Simulation summary

Compound  Symmetry  Case  Functional  Remark  Result  experiment
monoclinic TiNiSi4  C2/m, #12  -  r2SCAN meta-GGA  -  lattice constant a 6.339 Å; lattice constant b 3.657 Å; lattice constant c 7.851 Å; density 4.147 g/cm³; mean distance to the nearest neighbour 2.353 Å; mean distance from Ti to its 8 nearest neighbours 2.633 Å  -
tetragonal Li2Ag2TiS4  I-42m, #121  -  r2SCAN meta-GGA  -  lattice constant a 5.934 Å; lattice constant c 10.77 Å; density 3.554 g/cm³; mean distance to the nearest neighbour 2.391 Å; mean distance from Ag to its 4 nearest neighbours 2.541 Å  -
rhombohedral Hf2Ti3Rh  R-3m, #166  -  r2SCAN meta-GGA  -  lattice constant a 5.545 Å; lattice constant c 12.14 Å; density 9.302 g/cm³; mean distance to the nearest neighbour 2.720 Å  -
tetragonal ZrPdAg  I4mm, #107  -  r2SCAN meta-GGA  -  lattice constant a 3.507 Å; lattice constant c 8.763 Å; density 9.413 g/cm³; mean distance to the nearest neighbour 2.830 Å; mean distance from Ag to its 10 nearest neighbours 2.898 Å  -
triclinic CuSnF6  P-1, #2  -  HSE06 hybrid DFT  -  lattice constant a 5.252 Å; lattice constant b 5.368 Å; lattice constant c 5.449 Å; density 4.272 g/cm³; mean distance to the nearest neighbour 1.935 Å; shortest distance from Cu to its first shell of neighbours 1.936 Å  -
monoclinic barium calcium tungstate  C2/m, #12  +1% uniaxial strain along [001]  r2SCAN meta-GGA  -  lattice constant a 10.30 Å; lattice constant b 5.912 Å; lattice constant c 6.022 Å; density 6.628 g/cm³; mean distance to the nearest neighbour 2.133 Å; shortest distance from Ba to its first shell of neighbours 2.778 Å  -
orthorhombic TiNb5  Cmmm, #65  at 7.5 GPa  r2SCAN meta-GGA  -  lattice constant a 4.579 Å; lattice constant b 13.75 Å; lattice constant c 3.258 Å; density 8.293 g/cm³; mean distance to the nearest neighbour 2.790 Å  -
trigonal RaCd2As2  P-3m1, #164  -  r2SCAN meta-GGA  -  lattice constant a 4.580 Å; lattice constant c 7.943 Å; density 6.912 g/cm³; mean distance to the nearest neighbour 2.895 Å  -
Pt2Si  I4/mmm  -  r2SCAN meta-GGA  -  lattice constant a 3.942 Å; lattice constant c 5.964 Å; density 14.99 g/cm³; mean distance to the nearest neighbour 2.472 Å; shortest distance from Si to its first shell of neighbours 2.472 Å; longest distance from Si to its first shell of neighbours 2.472 Å  a = 3.933, c = 5.91 Å (tetragonal), density = 16.268 g/cm³ (X-ray)
HgZn3S4  Cm  at 1 GPa  HSE06 hybrid DFT  -  lattice constant a 14.47 Å; lattice constant b 3.888 Å; lattice constant c 6.764 Å; density 5.170 g/cm³; mean distance to the nearest neighbour 2.364 Å; shortest distance from Hg to its first shell of neighbours 2.499 Å  -
trigonal Sn4Ge7Si  P3m1, #156  -  r2SCAN meta-GGA  -  lattice constant a 4.186 Å; lattice constant c 20.94 Å; density 5.285 g/cm³; mean distance to the nearest neighbour 2.547 Å; shortest distance from Sn to its first shell of neighbours 2.600 Å; longest distance from Sn to its first shell of neighbours 2.733 Å  -
trigonal Th2N2Se  P-3m1, #164  +1% uniaxial strain along [1-100]  r2SCAN meta-GGA  -  lattice constant a 4.067 Å; lattice constant c 7.178 Å; density 9.290 g/cm³; mean distance to the nearest neighbour 2.522 Å; shortest distance from Th to its first shell of neighbours 2.363 Å; longest distance from Th to its first shell of neighbours 2.413 Å  unstrained Th2N2Se (Ce2O2S type, P-3m1): a = 4.029, c = 7.156 Å (X-ray diffraction), density = 9.43 g/cm³ (X-ray density, X-ray diffraction)
Cu2HgGeS2Te2  Fmm2  -  r2SCAN meta-GGA  -  lattice constant a 8.285 Å; lattice constant b 8.332 Å; lattice constant c 11.20 Å; density 6.181 g/cm³; mean distance to the nearest neighbour 2.423 Å; shortest distance from Cu to its first shell of neighbours 2.325 Å  -
tetragonal VFePt2  P4/mmm, #123  -  r2SCAN meta-GGA  doubtful  lattice constant a 3.847 Å; lattice constant c 3.819 Å; density 14.60 g/cm³; mean distance to the nearest neighbour 2.710 Å  -
rhombohedral Sr2PtZn  R3m, #160  -  r2SCAN meta-GGA  -  lattice constant a 4.415 Å; lattice constant c 23.58 Å; density 5.452 g/cm³; mean distance to the nearest neighbour 2.890 Å  -
tetragonal bismuth oxyselenide  I4/mmm, #139  -  DFT (PBEsol)  -  lattice constant a 3.874 Å; lattice constant c 12.15 Å; density 9.635 g/cm³; mean distance to the nearest neighbour 2.504 Å; shortest distance from Se to its first shell of neighbours 3.261 Å; longest distance from Se to its first shell of neighbours 3.874 Å  a = 3.88, c = 12.16 Å (tetragonal layered)